DFT results

## Y2Cr3Sn5 (Imma)
r2SCAN results
formation energy: -0.35 eV per atom

## lithium metaborate (LiBO2) (I-42d)
G₀W₀@r2SCAN results
theoretical minimum direct band gap (G0W0+SOC): 10.92 eV
theoretical ΔE_g (direct minus fundamental, SOC-corrected G0W0): 0.09 eV

## wurtzite manganese mononitride
r2SCAN results
modulus of rigidity: 44 GPa
E-modulus: 121 GPa

## ScSnSbS5 (P21/m)
r2SCAN+rVV10 results
formation energy: -0.96 eV per atom

## ScTi4Co3Pd12 (R3m), u: 6.5, double counting: fixed, bands: pbesol, kelvin: 600
PBEsol+DMFT at 600 K with U = 6.5 eV and a fixed double counting, paramagnetic results
DMFT gap in the paramagnetic phase: 0.0 eV
DMFT mass enhancement: 1.91
DMFT-calculated electronic heat capacity coefficient per f.u.: 91.9 mJ/(mol K²)
largest long-lived local moment of the paramagnet along a single axis from dynamical mean-field theory: 0.79 μB
maximum root-mean-square z component of the instantaneous local moment in DMFT: 1.65 μB

## rock-salt lanthanum phosphide
r2SCAN+rVV10 results
mean atomic volume: 27.7 Å3/atom
expt.: volume 27.18 Å³/atom (diffraction)

## nitronium nitrate (N2O5) (P63/mmc)
r2SCAN+rVV10 results
formation energy: -0.18 eV per atom
expt.: formation enthalpy -43.1 kJ/mol (solid, 298 K)

## CuIn2GeO6 (Pmmn)
r2SCAN results
mean atomic volume: 11.5 Å3/atom